Calculated properties

- Mg2ZnO3 (magnesium zinc oxide) in C2/m, No. 12: PBE+D3(BJ) (remark: doubtful: it includes the strain energy of another functional's geometry) ΔHf -2.32 eV/atom
- CeAsS (100) in P4/nmm, No. 129, 3.9 Å film: PBE (remark: doubtful) electronic DOS in a window of about ±0.2 eV centered on the Fermi energy 2.478 states/eV per atom
- HfSSe in P3m1, No. 156, 2D form, 2 layers: LDA calculated direct band gap 1.339 eV
- Sn3HfS7Se in P3m1, No. 156, neutral V_{S} (site 3 of 7), 36-atom cell, from the pure elements: PBE (remark: doubtful: it includes the strain energy of another functional's geometry) defect formation enthalpy ΔHf 1.17 eV
- beta-CoAl: PET-MAD-S 1.6 (machine-learned potential) V/N 11.2 Å^3/atom
- ZrWC in P3m1, Mo substituting for Zr, 1 in 9: PBE length of lattice vector a 3.137 angstrom, cell length c 5.025 angstrom, mean dopant-site bond length (CN = 3) 2.182 angstrom, change in cell volume per atom -1.557 %
- Mn-Ni-Zn compound Mn2NiZn in P4/mmm, No. 123, (110) slab, 4.1 Å film: PBEsol surface energy γ 1.82 J/m²
- Zr3C2N in P-31m, No. 162: MACE-MPA-0 (machine-learned potential) V/N 12.8 Å^3/atom
- BaSr2Ti3O9 (barium strontium titanium oxide) in P4/mmm, No. 123, neutral O_{i}, 30-atom cell: PBEsol (remark: doubtful: the cell's symmetry or starting geometry may have kept it from a lower structure) maximum site-projected spin moment 1.037 Bohr magnetons
- Mn-Fe compound MnFe3 in R-3m, No. 166: PET-OMat-S (machine-learned potential) (remark: without LO-TO splitting) highest-frequency Γ mode without LO–TO splitting 238 1/cm
- Hf3VSe8 (hafnium vanadium selenide) in C2/m, No. 12, 2D form, 1 layer: PBE+D3(BJ) (remark: doubtful) electronic DOS in a window of about ±0.2 eV centered on the Fermi energy 0.495 states/eV per atom
- Si2SbAs3O14 in P3, No. 143: r2SCAN V/N 13.3 Å^3/atom
- HgCdSSe in P3m1, No. 156, P_{Se}, 1 in 9: PBE+D3(BJ) (remark: doubtful: it includes the strain energy of another functional's geometry) substitution energy E_sub 1.85 eV
- 4H-germanium (0001) in P6_3/mmc, No. 194, 13.1 Å film, hydrogen-capped: PBE ionisation energy 4.35 eV
- ordered Ge0.5Si2.5N4 in Pm, No. 6: PBEsol ΔHf -1.03 eV/atom
- 2H delafossite silver indium oxide, Pb_{In}, 1 in 8: RPBE (remark: doubtful: it includes the strain energy of another functional's geometry) substitution energy E_sub 1.74 eV
- CaKCO3F (11-20) in P-6m2, No. 187, 5.2 Å film: PBE ⟨dNN⟩ 1.792 angstrom, slab thickness d between the centres of the outermost atoms 4.460 angstrom, closest atom–atom distance 1.265 angstrom
- Pd-Ni compound PdNi2 in P-3m1, No. 164, (11-20) slab, 3.9 Å film: PBEsol ⟨dNN⟩ 2.383 angstrom, slab thickness d between the centres of the outermost atoms 2.733 angstrom, closest atom–atom distance 2.245 angstrom
- K-Ni-In compound KNi2In9 in P6/mmm, No. 191: LDA ΔHf -0.16 eV/atom
- rubidium iron molybdate (10-10) in P-3m1, No. 164, 4.9 Å film: PBEsol+U (remark: doubtful: it includes the strain energy of another functional's geometry) surface energy γ 2.10 J/m²
- TaScSrBaO6 in F-43m, No. 216: PBEsol V/N 13.5 Å^3/atom
- rutile MoO2 in P42/mnm: PBEsol net spin moment 0.61 μB/atom
- MoSSe in P-3m1, sheet, 1 layer: HSE06@PBE calculated energy band gap 2.27 eV; vs experiment: MoSSe (P3m1): optical gap = 1.68 eV (film, 1 layer, photoluminescence)
- SnPtSe2S2, sheet: HSE06 calculated energy band gap 2.10 eV